Calculated properties

Mg2AgAu3Cd10 (space group Cm, No. 8) by HSE06 hybrid DFT -> mean atomic volume 21 Å³ per atom
Cs4Sn2Cl4IBr3 (space group Amm2, No. 38) by MGGAC (remark: doubtful) -> n at 193 nm 1.665, k at 193 nm 0.680
Pt2P (space group P4/mmm, No. 123) by RPA@r2SCAN -> formation enthalpy -0.1 eV per atom
Nb3Au2 (space group I4/mmm, No. 139) by OFR2 -> mean atomic volume 17 Å³ per atom; vs experimental value: volume = 17.34 Å³/atom (diffraction)
Sr2In (space group P-62m, No. 189) by WC (remark: without LO-TO splitting) -> top zone-centre optical mode 123 cm^-1
Ag3PS4 (space group I-42m, No. 121), -3% biaxial strain in the (001) plane by HSE06 hybrid DFT -> mean atomic volume 22 Å³ per atom; vs experimental value: unstrained Ag3PS4 (Pmn21): volume = 21.32 Å³/atom (diffraction)
CClF3 (space group Cmc2_1, No. 36), at 4 GPa by r2SCAN+D3(BJ) -> mean atomic volume 13 Å³ per atom
MgCdZnSe3 (space group P63mc), at 1.5 GPa by SCAN0 -> theoretical bandgap 3.1 eV
Cd2HfZrN4 (space group Imma), Imma order with 62% unlike pairs by DFT (PBEsol) -> formation enthalpy -0.7 eV per atom
BaPrAlO4 (space group I4mm) by LDA+U+SOC -> me* 0.55 m0
Ba2GeS3 (space group C2/c, No. 15), on the lattice of Sr2GeS3 by DFT (PBEsol) -> median ħω of optical transitions 4.542 eV
rhombohedral Se (space group R-3, No. 148), at 4.5 GPa by PBEsol+D3+SOC -> theoretical smallest direct gap 1.022 eV; vs experimental value: Se (P3221) at ambient pressure: smallest direct gap = 1.95 eV (at an unstated temperature)
LuAgMo2O8 (space group P-3m1, No. 164) by mBEEF -> theoretical bandgap 3.8 eV; vs experimental value: LuAgMo2O8 (scheelite-type, I41/a): band gap = 3.08 eV
Mg4CoCu3 (space group P4/mmm, No. 123) by LAK (remark: doubtful: it includes the strain energy of another functional's geometry) -> formation enthalpy 0.0 eV per atom
Cu2GaInO4 (space group P-3m1, No. 164) by SevenNet-l3i5 (machine-learned potential) -> isotropic shear modulus μ (Hill approximation) 43.36 GPa, isotropic Young's modulus in the Voigt–Reuss–Hill (VRH) scheme 117.9 GPa, elastic constant C11 176.1 GPa, elastic constant C12 89.27 GPa, elastic constant C13 106.0 GPa, elastic constant C33 396.4 GPa
Sc8Ru6CoRh (space group Cmmm), +4.5% uniaxial strain along [010] by DFT (PBEsol) -> mean atomic volume 16 Å³ per atom
Cd3Hg2S3Te2 (space group I-4m2, No. 119), +2.4% uniaxial strain along [001] by Stillinger-Weber (force field) -> mean atomic volume 28 Å³ per atom
RbFeO6I (space group P312, No. 149), at 10 GPa by revPBE0 -> magnetization M 0.2 μB per atom
BaPtSi3 (space group I4mm, No. 107), -4.5% biaxial strain in the (001) plane, other dimensions held by revTPSS -> DOS near EF (about ±0.2 eV) 0.281 states/eV per atom, total energy per atom referenced to zero strain 65.29 meV atom⁻¹, half-trace of the in-plane stress tensor (compression negative) -13.39 GPa
Sn2H7N3O2 (space group P-1, No. 2) by DD-PBE0 -> theoretical bandgap 5.0 eV
C4H6N2Te4 (space group P-1, No. 2), at 1 GPa by r2SCAN+D3(BJ)-ATM -> harmonic mean of the directional hole effective masses 0.614 m0
TiNbGa2As2 (space group P4mm, No. 99), on the lattice of TiNbSi2As2 by HSE06 hybrid DFT -> theoretical bandgap 0.0 eV
C6N4 (space group P2_1/c, No. 14), -0.8% biaxial strain in the (010) plane by r2SCAN+D3(BJ) -> total energy per atom referenced to zero strain 0.240 meV atom⁻¹, half-trace of the in-plane stress tensor (compression negative) -0.156 GPa
Sn3Ge5Se8 (space group P1, No. 1) by HSE06 hybrid DFT -> theoretical smallest direct gap 1.470 eV